{"formula": "ReTe₂Cl₁₂", "sg": "#2", "xc": "B1WC", "calculated Eg [eV]": 2.09}
{"formula": "Ge₃TeSeS₄", "case": "free-standing 2D crystal", "xc": "DFT-r2SCAN", "remark": "doubtful", "electron band mass [m₀]": 0.27}
{"formula": "vanadium monotelluride", "sg": "#63", "xc": "PBEsol+SOC", "highest spin magnetic moment among all atomic sites [μ_B]": 1.937, "maximum absolute m_orb over all atomic sites [μ_B]": 0.006}
{"formula": "PbBi₂S₄", "sg": "#166", "xc": "DFT (LDA)", "harmonic mean of the directional hole effective masses [m₀]": 0.166}
{"formula": "MgCdSi2As4", "sg": "I-4", "xc": "PBEsol+D3", "bulk modulus B [GPa]": 71}
{"formula": "NbRu₃", "sg": "#139", "case": "-2.4% uniaxial deformation along [001]", "xc": "DFT-r2SCAN", "atomic volume [Å^3/atom]": 14.5}
{"formula": "Mo2As3", "sg": "C2/m", "case": "-0.8% biaxial strain in the (001) plane", "xc": "PET-MAD-S 1.6 (machine-learned potential)", "atomic volume [Å^3/atom]": 17.6}
{"formula": "ordered Hf₀.₅Zr₀.₅O₂", "sg": "#115", "xc": "AM05", "electron band mass [m₀]": 0.82}
{"formula": "Pb2CdSnTe4", "sg": "P4/mmm", "case": "P4mm order with 57% unlike pairs", "xc": "DFT-r2SCAN", "ρ [g/cc]": 7.348, "average nearest-neighbour interatomic distance [Å]": 3.142}
{"formula": "SrNb₂O₅", "sg": "#65", "xc": "DFT-PBEsol", "E_form [eV per atom]": -2.84}
{"formula": "CaBiSe₂F", "sg": "#129", "xc": "DFT-PBEsol", "atomic volume [Å^3/atom]": 23.3}
{"formula": "Ru₄Co₅Ni", "sg": "#187", "xc": "DFT-r2SCAN", "density of states within about 0.2 eV of the Fermi energy [states/eV per atom]": 0.890, "spin polarisation in the vicinity of the Fermi level [%]": -24.39, "highest spin magnetic moment among all atomic sites [μ_B]": 1.967}
{"formula": "ordered HgSe₀.₇₅Te₀.₂₅", "sg": "#160", "case": "(0001) in-plane biaxial strain of +2%", "xc": "DFT-HSE06", "calculated Eg [eV]": 0.00}
{"formula": "Nb₅Mn", "sg": "#123", "case": "+2% uniaxial deformation along [100]", "xc": "TPSS", "density of states within about 0.2 eV of the Fermi energy [states/eV per atom]": 0.971}
{"formula": "Pb2SnS3", "sg": "Pmmn", "case": "-0.5% biaxial strain in the (001) plane", "xc": "DFT-HSE06", "lattice parameter along the a axis [Å]": 4.161, "b lattice parameter [Å]": 12.47, "unit-cell edge length c [Å]": 6.120, "ρ [g/cc]": 6.580, "average nearest-neighbour interatomic distance [Å]": 2.725, "shortest center-to-vertex distance in the Pb coordination polyhedron [Å]": 2.793}
{"formula": "ZrSn₂PtS₈", "sg": "#156", "case": "+3% uniaxial deformation along [11̄00]", "xc": "r2SCAN+rVV10", "atomic volume [Å^3/atom]": 22.1}
{"formula": "HfTiS4", "sg": "P-3m1", "xc": "HISS+SOC", "calculated Eg^dir [eV]": 1.493}
{"formula": "B-tantalum(V) oxide", "observed": "Ta2O5 (Amm2): band gap 4.0 eV (powder, diffuse reflectance)", "xc": "evGW0@r2SCAN", "calculated Eg^dir [eV]": 5.194}
{"formula": "HfTaMo2Ge2", "sg": "P4mm", "xc": "DFT-HSE06", "remark": "without LO-TO splitting", "highest phonon wavenumber at q = 0 (without LO–TO splitting) [cm-1]": 277}
{"formula": "SrZn₂Sn₂", "sg": "#11", "xc": "DFT-r2SCAN", "atomic volume [Å^3/atom]": 24.3}
{"formula": "CdBi₂S₄", "sg": "#166", "case": "+1.5% uniaxial deformation along [11̄00]", "xc": "r2SCAN+D3(BJ)", "calculated Eg^dir [eV]": 1.196}
{"formula": "ZrVMo₂N₄", "sg": "#2", "xc": "DFT-PBEsol", "atomic volume [Å^3/atom]": 10.0}
{"formula": "Cu₂PbSeS₂", "sg": "#9", "xc": "PET-OMAD-S (machine-learned potential)", "remark": "without LO-TO splitting", "highest phonon wavenumber at q = 0 (without LO–TO splitting) [cm-1]": 301}
{"formula": "Sr₃MoO₆", "sg": "#14", "case": "(100) in-plane biaxial strain of -1%", "xc": "DFT-PBEsol", "electron band mass [m₀]": 0.97}
{"formula": "Mg₂NbN₃", "sg": "#64", "xc": "DFT-HSE06", "calculated Eg [eV]": 2.44}
{"formula": "double perovskite strontium aluminum niobate", "xc": "DFT-r2SCAN", "Hill-averaged Poisson ratio": 0.239, "polycrystalline longitudinal sound velocity [km s⁻¹]": 7.891, "S-wave velocity of the polycrystalline material [km s⁻¹]": 4.623, "Debye temperature ΘD from the average sound velocity [K]": 670.0}
{"formula": "C₇H₆N₄Te", "sg": "#2", "xc": "HSE06+D3", "ρ [g/cc]": 2.148, "average nearest-neighbour interatomic distance [Å]": 1.242, "lattice parameter along the a axis [Å]": 4.019, "b lattice parameter [Å]": 8.297, "unit-cell edge length c [Å]": 12.89, "⟨d⟩ from the Te site to its 2 NNs [Å]": 2.021}
{"formula": "C9H11ClN2O", "sg": "P-1", "case": "at 0.5 GPa", "xc": "optB88-vdW", "remark": "doubtful", "electron band mass [m₀]": 5.22}
{"formula": "cubic silver tantalate", "xc": "BLYP", "c44 [GPa]": 64.71, "Hill-averaged Poisson ratio": 0.301, "polycrystalline longitudinal sound velocity [km s⁻¹]": 6.077, "S-wave velocity of the polycrystalline material [km s⁻¹]": 3.242, "Debye temperature ΘD from the average sound velocity [K]": 457.8}
{"formula": "SnPb₄S₂Te₃", "sg": "#107", "xc": "DFT-PBEsol", "lattice parameter along the a axis [Å]": 4.409, "unit-cell edge length c [Å]": 30.90, "ρ [g/cc]": 7.710, "average nearest-neighbour interatomic distance [Å]": 2.979}
{"formula": "ZrScC₄", "sg": "#191", "case": "in the ZrScB₄ lattice", "xc": "LAK", "density of states within about 0.2 eV of the Fermi energy [states/eV per atom]": 0.332}
{"formula": "carbon disulphide", "sg": "#64", "case": "(010) in-plane biaxial strain of +4.5%", "xc": "DFT (LDA)", "remark": "doubtful: it relaxed to a cell whose proportions differ from the given one's by over 8%", "atomic volume [Å^3/atom]": 22.8}